When CaTaO₂N (calcium tantalum oxynitride) (No. 24) is calculated with HSE06, the V/N is 12.3 Å3/atom. When imiterite (Ag₂HgS₂) (No. 14) is calculated with r2SCAN+rVV10, the V/N is 20.2 Å3/atom. When it is measured, the volume is 20.34 Å³/atom (diffraction).